{"formula": "TiSnPb2O6", "sg": "#225", "xc": "DFT (PBE)", "lowest optical phonon frequency at Γ (imaginary shown as negative) [cm-1]": -127.9}
{"formula": "Sn2CdSe2Te", "sg": "#44", "xc": "DFT (PBEsol)", "cell volume per atom [A^3/atom]": 27}
{"formula": "M'-TaYO4", "xc": "SevenNet-0+D3(BJ) (machine-learned potential)", "cell volume per atom [A^3/atom]": 12, "experiment": "volume = 12.22 Å³/atom (diffraction)"}
{"formula": "MoLiKO4", "sg": "#8", "xc": "DFT (PBEsol)", "E_f [eV/atom]": -2.1}
{"formula": "TmSb", "sg": "Fm-3m", "xc": "DFT (PBEsol)", "net spin moment [μB per atom]": 0.8}
{"formula": "CSi7", "sg": "#38", "xc": "LAK", "remark": "doubtful: it includes the strain energy of another functional's geometry", "E_f [eV/atom]": 0.2}
{"formula": "o-MnLiO2", "case": "+0.5% biaxial strain in the (010) plane", "xc": "r2SCAN meta-GGA", "largest O–ligand distance in the first coordination shell [Å]": 2.276, "strain along the (010) plane normal [%]": -0.501}
{"formula": "SbAlO3", "sg": "P4mm", "xc": "rev-vdW-DF2", "E_f [eV/atom]": -2.3}
{"formula": "WCaO3", "sg": "#221", "xc": "DFT (PBEsol)", "density of states within about 0.2 eV of the Fermi energy [states/eV per atom]": 0.320, "Hill-averaged shear modulus G_H [GPa]": 49.91, "Young's modulus (Voigt–Reuss–Hill average) [GPa]": 139.0, "second-order elastic constant C11 [GPa]": 435.0, "second-order elastic constant C12 [GPa]": 105.5, "second-order elastic constant C44 [GPa]": 15.65}
{"formula": "Cr2AgNaF8", "sg": "#71", "xc": "DFT (PBEsol)", "crystallographic density D_x [g/cm^3]": 3.931, "average nearest-neighbor distance [Å]": 1.965, "length of lattice vector a [Å]": 6.096, "unit cell dimension b [Å]": 7.119, "c-axis lattice parameter [Å]": 7.529, "average distance from the Ag site to its 4 nearest neighbors [Å]": 2.305}
{"formula": "Dy2O2Te", "sg": "I4/mmm", "case": "+1.5% biaxial strain in the (001) plane, other dimensions held", "xc": "DFT (PBE)", "average nearest-neighbor distance [Å]": 2.523, "smallest first-neighbour distance of oxygen [Å]": 2.271, "largest O–ligand distance in the first coordination shell [Å]": 2.271}
{"formula": "SnNi2Pt", "sg": "#225", "xc": "DFT (PBEsol)", "E_f [eV/atom]": -0.3}